* ordered TiS0.5Se0.5Te [Pm, monoclinic]: r2SCAN+rVV10 density of states within about 0.2 eV of the Fermi level 0.348 states/eV per atom
* Ba2Ca2Ag4As3P [Cm]: HSE06 calculated band gap 0.6 eV
* LaZn4In [Cmmm]: PET-OMAD-S (machine-learned potential) formation energy -0.3 eV/atom
* ScTiRh [P-62m, hexagonal]: r²SCAN volume 18 Å³/atom
* Cs2Rb2HFBr2 [P2/m, monoclinic]: SevenNet-0 (machine-learned potential) formation energy -1.6 eV/atom
* Ti5HfN6 [P-3m1]: HSE06 volume 10 Å³/atom
* niobium(II) sulfide (NbS) [P-6m2, hexagonal]: PBEsol volume 15 Å³/atom; vs observed: volume = 15.55 Å³/atom (diffraction)
* gallium(III) nitride (GaN) [P42/mnm, tetragonal]: PBEsol shear modulus (Hill average) 88.41 GPa, Young's modulus (Hill average) 227.1 GPa, energy relative to the wurtzite structure 57.11 meV/atom, Poisson's ratio (Hill average) 0.284, Vickers hardness (empirical estimate) 13.35 GPa; vs observed: GaN (P63mc): Young's modulus = 294 GPa, Poisson's ratio = 0.255 (isotropic average of measured elastic constants), Vickers hardness = 15.1 GPa; GaN (wurtzite, P63mc): shear modulus = 121 GPa (single crystal, indentation)
* In4AlGaP2As4 [Cm]: SevenNet-l3i5+D3(BJ) (machine-learned potential) bulk modulus 60 GPa
* Ti2NbCuAl4 [Pmmm, orthorhombic]: HSE06 density of states within about 0.2 eV of the Fermi level 0.308 states/eV per atom
* CaGa2S3Se [P1, triclinic]: SevenNet-l3i5 (machine-learned potential) shear modulus (Hill average) 12.13 GPa, Young's modulus (Hill average) 31.37 GPa, Poisson's ratio (Hill average) 0.293, longitudinal speed of sound in a polycrystal 3.518 km/s, transverse speed of sound in a polycrystal 1.905 km/s, elastic Debye temperature 216.0 K
* CdZn2SeTeS [Cm]: PBEsol calculated band gap 0.5 eV
* indium sesquioxide (In2O3) [Pbcn, orthorhombic]: HSE06 longest distance from O to its first shell of neighbours 2.297 Å
* Pt2CuAl [I4/mmm]: LAK density of states within about 0.2 eV of the Fermi level 0.225 states/eV per atom, mean Fermi velocity 10.19 10⁵ m/s
* B2AsSb [R3m, rhombohedral]: PBEsol calculated smallest direct gap 1.382 eV
* Mg3Sc2 [R-3m, rhombohedral]: SevenNet-l3i5 (machine-learned potential) formation energy 0.0 eV/atom
* Pb2CdSn3Se6 [C2/m, monoclinic]: MACE-MPA-0 (machine-learned potential) (remark: without LO-TO splitting) highest zone-center phonon frequency 145 cm-1
* Zr2Bi [I4/mmm, tetragonal], on the lattice of Ti2Bi: PET-MAD-S 1.6 (machine-learned potential) lowest optical phonon at the zone centre (negative if imaginary) 61.01 cm⁻¹
* gallium orthoniobate (GaNbO4) [I-4, tetragonal]: PBEsol+U (remark: without LO-TO splitting) highest zone-center phonon frequency 981 cm-1
* YHfZr [P3m1]: BEEF-vdW volume 25 Å³/atom
* MgAlGaSnAs4 [I-4, tetragonal]: PBE0 shear modulus (Hill average) 33.79 GPa, Young's modulus (Hill average) 86.16 GPa, highest zone-centre vibration of the computed cell 338.8 cm⁻¹, energy of mixing from MgGa2SnAs4 and MgAl2SnAs4 in the I-42m structure 1.097 meV/atom, Poisson's ratio (Hill average) 0.275, longitudinal speed of sound in a polycrystal 4.941 km/s
* hcp Co [P63/mmc], +2% uniaxial strain along [1-100]: HSE06 (remark: doubtful: it relaxed to a cell whose proportions differ from the given one's by over 8%) density of states within about 0.2 eV of the Fermi level 0.445 states/eV per atom, spin polarisation near the Fermi level -52.05 %, largest spin moment on one atom 2.224 μB, energy relative to the unstrained cell -19.27 meV/atom, uniaxial stress, positive in tension -0.928 GPa; vs observed: unstrained Co (P63/mmc): ordered moment = 1.71 μB (powder, for Co)
* Be2GePbP4 [I-4, tetragonal]: GAM volume 19 Å³/atom
* Ti6Si2C [P4/mmm, tetragonal]: HSE06 bulk modulus 161 GPa